How well do first-principles methods describe LiGaCl3 (Pnma)?

Volume. Calculations give 22.56 Å³/atom with r2SCAN meta-GGA. Experiment gives 22.58 Å³/atom (diffraction).